First-principles data

Formula	Symmetry	Case	measured	Functional	Remark	Result
triclinic Pt2HfSe4S2	#1	-	-	HSE06+D3(BJ)	doubtful: the cells may differ in a second way, such as a distortion that only some of them made, so their differences needn't come from the stated change	calculated VBM–CBM gap 1.04 eV
orthorhombic ZrAg3NaSe2S2	#35	-	-	BLYP	-	hole effective mass (harmonic mean over directions) 0.776 m_e; shear modulus (VRH average) 11.83 GPa; modulus of elasticity (Hill average) 30.56 GPa; frequency of the highest optical mode at Γ in the computed cell 335.1 cm^-1; Voigt-Reuss-Hill Poisson ratio ν_VRH 0.292; polycrystalline longitudinal sound velocity 3.104 km/s
hexagonal YSi2 (yttrium disilicide)	#191	(10-11) facet, film 7.8 angstroms in thickness	-	r2SCAN meta-GGA	-	average nearest-neighbor distance ⟨dNN⟩ 2.559 Å; height difference between the highest and lowest nuclei in the film 6.328 Å; separation of the closest pair of atoms 2.369 Å
hexagonal scandium titanium tin nitride (ScTiSnN)	#186	Ti_Sn[0] center, 32-site supercell	-	OFR2	-	DOS near EF (about ±0.4 eV) 0.567 states/eV per atom
monoclinic intermetallic Y3Ir2Ga9	#12	Y_Ir[0] center, 28-atom host supercell, chemical potentials taken from the elemental phases	-	r2SCAN meta-GGA	-	formation energy 2.24 eV
K2PbSnAs2	P3m1	-	-	GGA-PBEsol	-	lowest q = 0 optical phonon frequency ν_opt (minus sign if imaginary) 32.18 cm^-1
MgHgS2	Pna21	(100) surface, 14.2 Å film	-	HSE06 hybrid DFT	-	E_surf 0.36 J m⁻²
orthorhombic barium calcium cadmium antimonide (BaCaCdSb2)	#36	Hg_Cd center, 1 out of 6	-	HSE06 hybrid DFT	doubtful: it includes the strain energy of another functional's geometry	energy of substitution 0.29 eV
orthorhombic intermetallic ScZnIn2(001) slab	#63	film 12.4 angstroms in thickness	-	HSE06 hybrid DFT	doubtful: it includes the strain energy of another functional's geometry	E_surf 0.88 J m⁻²
monoclinic intermetallic Pt5Ag6(100) slab	#12	film 9.1 angstroms in thickness	-	HSE12	-	calculated VBM–CBM gap 0.00 eV
Fe3Ge	Pm-3m	(111) surface, 8.3 Å film	-	PET-OMat-S (machine-learned potential)	-	E_surf 1.60 J m⁻²
rhombohedral rubidium potassium silver antimonide (Rb2KAg3Sb2)	#166	Sr_K center, 1 out of 4	-	PET-MAD-S 1.6 (machine-learned potential)	-	energy of substitution -0.01 eV
tetragonal gold silver germanide (Au5Ag4Ge)	#123	(101) facet, film 11.4 angstroms in thickness	-	HSE06 hybrid DFT	-	calculated VBM–CBM gap 0.00 eV
Cs2SrMnBr6	P-3m1	(10-10) surface, 20.0 Å film	-	HSE06 hybrid DFT	-	E_surf 0.06 J m⁻²
tetragonal ordered Cd0.6Zn0.4Te	#119	Zn_Te[0] center (site 3 of 3), 30-site supercell	Cd0.6Zn0.4Te (alloy, F-43m): band gap 1.84 eV (film, 4.5 K, exciton photoluminescence plus binding energy)	HSE06 hybrid DFT	-	calculated largest spacing between adjacent energy levels near the Fermi level 0.790 eV; calculated E_gap (HOMO-LUMO) 0.790 eV
AgO	P42/mmc	-	AgO (P21/c): band gap 1.1 eV (upper end of a quoted experimental range)	DFT-LDA	-	calculated VBM–CBM gap 0.00 eV